DFT results

## LaMoO4Br (Pc)
r²SCAN results
density: 5.37 g/cm³
energy above competing phases: -36 meV/atom
cohesive energy: 5.87 eV/atom

## RbAuO (I4/mmm)
GGA-PBE results
density: 6.51 g/cm³
cohesive energy: 3.16 eV/atom

## RbI2Cl (P2_13, cubic)
r2SCAN+rVV10 results
calculated least direct gap: 2.36 eV

## Cs2NaMnO4 (P2_1/m, monoclinic)
r2SCAN+U results
energy to give off O2: 5.59 eV per molecule
mass that the first step gives off as O2: 3.9 %

## ordered Ti2Cd0.5Zn0.5 (P4/mmm, tetragonal), spin-paired calculation
r²SCAN results
formation energy: -0.12 eV/atom

## MgPd9TlPb (I4mm, tetragonal)
r²SCAN results
volume: 16.2 Å³/atom

## Cs2BaVBr6 (P2_1/c, monoclinic)
GGA-PBE results
net magnetic moment: 0.00 μB/atom

## ZnPtO3 (R-3, rhombohedral)
r2SCAN+rVV10 results
density: 9.55 g/cm³
energy above competing phases: 28 meV/atom
cohesive energy: 4.32 eV/atom

## GdPd6Ag (P4/mmm)
r²SCAN results
volume: 16.5 Å³/atom

## SrPtSi (P2_13, cubic)
r²SCAN results
formation energy: -1.09 eV/atom

## K2CuSbSe4 (C2, monoclinic)
HSE results
calculated least direct gap: 1.85 eV

## Ba2Be2Al2O7 (R-3m, rhombohedral)
GGA-PBE results
density: 3.60 g/cm³
energy above competing phases: 48 meV/atom
cohesive energy: 5.90 eV/atom

## Gd3CuO6 (C2/m, monoclinic)
r²SCAN results
largest atomic moment: 6.84 μB
magnetisation: 0.00 T
lead of parallel spins over the best other order: -4 meV per magnetic atom

## NiIrZnAl (R3m, rhombohedral)
r²SCAN results
bulk modulus: 203 GPa

## CaPoF6 (P4_2/m, tetragonal)
HSE results
formation energy: -2.91 eV/atom

## NiPdSi (Pnma, orthorhombic), spin-paired calculation
r²SCAN results
formation energy: -0.63 eV/atom

## Li2CeN2 (P-3m1, trigonal)
r²SCAN results
formation energy: -1.12 eV/atom

## ScV6Ge4As2 (P6/mmm, hexagonal)
r²SCAN results
volume: 14.9 Å³/atom

## Ag6Mo2O7ClF3 (P3m1, trigonal)
r²SCAN results
volume: 14.9 Å³/atom
experiment: volume = 14.97 Å³/atom (diffraction)

## keatite (silica)
r²SCAN results
density: 2.44 g/cm³
energy above competing phases: 11 meV/atom
cohesive energy: 6.46 eV/atom
experiment: SiO2 (amorphous, fused quartz glass): density = 2.2 g/cm³ (293 K); SiO2 (amorphous, silica glass): cohesive energy = 6.42 eV per atom (mean atomisation enthalpy)

## Os6GaB3 (P-6m2)
r²SCAN results
shear modulus: 202 GPa
Young's modulus: 506 GPa

## CsCd2Cl5 (P-3m1)
HSEsol results
volume: 28.4 Å³/atom

## calcium metagermanate (Cmcm, orthorhombic)
HSE results
calculated band gap: 4.97 eV

## NaY(CN2)2 (C2/m, monoclinic)
r²SCAN results
formation energy: -0.86 eV/atom